Q: What does MACE-MPA-0 (machine-learned potential) give for SrIr$_2$Ge$_2$ (#69)?
A: The atomic volume is 19.7 Å³ per atom.

Q: What does r2SCAN+SOC give for AgTlGeBr$_6$ (#149)?
A: The calculated electronic band gap is 0.52 eV.

Task: estimate the DFT (PBEsol) result for Lu2RuNi3 (R-3m).
Answer: heat of formation -0.44 eV per atom

Q: What does hybrid DFT (HSE06) give for Sc2Mn3Fe (R-3m) (remark: doubtful)?
A: The atomic volume is 18.9 Å³ per atom.

Q: What does MS1 give for GaB$_3$As$_3$Bi (#156)?
A: The atomic volume is 17.5 Å³ per atom.

Q: What does hybrid DFT (HSE06) give for Cd$_3$Zn$_2$Al (#65)?
A: The atomic volume is 19.7 Å³ per atom.

Q: What does hybrid DFT (HSE06) give for Ir$_2$AsPO$_8$ (#44) (remark: doubtful: it includes the strain energy of another functional's geometry)?
A: The IrAsO$_4$–IrPO$_4$ mixing energy (I41md endmembers as reference) is 5.412 meV/atom.

Q: What does DFT (PBEsol) give for intermetallic MgSm₂Y (P4mm, No. 99)?
A: The isotropic aggregate V$_P$ is 2.886 km/s, the polycrystalline transverse sound velocity is 1.617 km/s and the elastic-constant Debye temperature T$_D$ is 171.2 K.

Q: What does DFT (PBEsol) give for In$_4$Bi (#164)?
A: The minimum optical phonon frequency ω$_{min}$ at the Γ point (imaginary modes negative) is 19.62 cm⁻¹.

Q: What does DFT (r2SCAN) give for Lu$_2$RuAgC (#123) (on the lattice of La2RuAgC)?
A: The ρ$_0$ × λ (∥ c) is 10.49 10⁻¹⁶ Ω m².

Q: What does DFT (PBEsol) give for Au$_3$NbSe$_4$ (#215)?
A: The average electron effective mass is 0.19 m₀.

Q: What does PET-MAD-S 1.6 (machine-learned potential) give for Sc$_2$TiZn (#123) (remark: without LO-TO splitting)?
A: The highest phonon wavenumber at q = 0 (without LO–TO splitting) is 221 cm⁻¹.

Task: estimate the DFT (PBEsol) result for CsNCO (#160).
Answer: minimum optical phonon frequency ω$_{min}$ at the Γ point (imaginary modes negative) 90.44 cm⁻¹, orientationally averaged electronic relative permittivity ε$_r$,∞ 2.145, isotropically averaged refractive index n(λ → ∞) 1.465 and birefringence (n$_e$ − n$_o$) 0.200

Q: What does MACE-MPA-0 (machine-learned potential) give for YInSTe (#160)?
A: The minimum optical phonon frequency ω$_{min}$ at the Γ point (imaginary modes negative) is 52.52 cm⁻¹.

Q: What does DFT (r2SCAN) give for K$_4$CdAs$_2$ (#166) (at 2 GPa)?
A: The average electron effective mass is 0.27 m₀.

Q: What does PET-OMat-S (machine-learned potential) give for Heusler TiCu$_2$Al (+0.8% biaxial strain in the (001) plane)?
A: The strain-induced change in total energy is 0.636 meV/atom and the ⟨σ$_∥$⟩ (tension positive) is 0.951 GPa.

Q: What does r2SCAN+D3(BJ) give for AlTe (#160)?
A: The a-axis length is 4.078 angstrom, the lattice parameter c is 26.04 angstrom, the density is 4.107 g cm⁻³, the ⟨d$_{NN}$⟩ is 2.613 angstrom and the minimum nearest-neighbour distance for Al is 2.555 angstrom.

Q: What does MS2 give for MgGa$_2$Se$_4$ (#111)?
A: The atomic volume is 25.4 Å³ per atom.

Q: What does DFT (r2SCAN) give for CaAgRhH6 (F-43m)?
A: The a-axis length is 7.012 angstrom, the density is 4.950 g cm⁻³ and the ⟨d$_{NN}$⟩ is 1.836 angstrom.

Task: estimate the M06-SX result for ordered Rb$_{0.5}$K$_{0.5}$ZnSb (#164).
Answer: calculated direct band gap 1.180 eV

Q: What does optB88-vdW give for HfNbC (#160)?
A: The atomic volume is 15.3 Å³ per atom.

Q: What does PET-OMAD-S (machine-learned potential) give for BeZn$_3$S$_2$Se$_2$ (#160)?
A: The shear modulus (VRH average) is 34.85 GPa, the VRH Young's modulus is 90.02 GPa, the elastic stiffness constant C$_{11}$ is 123.7 GPa, the elastic stiffness constant C$_{12}$ is 47.76 GPa, the elastic stiffness constant C$_{13}$ is 40.79 GPa and the elastic stiffness constant C$_{33}$ is 141.8 GPa.

Task: estimate the DFT (LDA) result for ordered Ga$_{0.5}$Al$_{0.5}$Sb (#25) (remark: doubtful: it includes the strain energy of another functional's geometry).
Answer: heat of formation -0.12 eV per atom

Measurements on unstrained BaTiO3 (R3m) find a volume of 12.85 Å³/atom (diffraction).
Q: What does DFT (PBEsol) give for rhombohedral BaTiO$_3$ (+0.75% uniaxial strain along [11-20])?
A: The atomic volume is 12.7 Å³ per atom.

Q: What does rev-vdW-DF2 give for YTiZr (#156)?
A: The atomic volume is 23.2 Å³ per atom.

Q: What does DFT (PBEsol) give for BeCd$_2$ZnS$_4$ (#160) (remark: without LO-TO splitting)?
A: The highest phonon wavenumber at q = 0 (without LO–TO splitting) is 602 cm⁻¹.

Q: What does hybrid DFT (HSE06) give for Sr$_2$Cu$_3$Ge (#166)?
A: The minimum optical phonon frequency ω$_{min}$ at the Γ point (imaginary modes negative) is 54.70 cm⁻¹.

Task: estimate the DFT (LDA) result for Mg4SSe3 (Pm-3m).
Answer: calculated electronic band gap 1.84 eV

Q: What does HSE12 give for Co$_2$Zn$_2$Ge (#164)?
A: The atomic volume is 13.2 Å³ per atom.

Q: What does DFT (PBEsol) give for Lu$_3$TaO$_7$ (#20)?
A: The density is 9.782 g cm⁻³, the ⟨d$_{NN}$⟩ is 2.070 angstrom, the a-axis length is 7.414 angstrom, the b-axis length is 10.29 angstrom, the lattice parameter c is 7.281 angstrom and the average distance from the Lu site to its first coordination shell is 2.346 angstrom.

Task: estimate the r2SCAN+SOC result for Nb$_2$AlSiGe (#44).
Answer: electronic DOS in a window of about ±0.2 eV centered on the Fermi energy 0.436 states/eV per atom

Task: estimate the DFT (r2SCAN) result for Y$_2$ZrAs$_3$ (#139).
Answer: atomic volume 23.0 Å³ per atom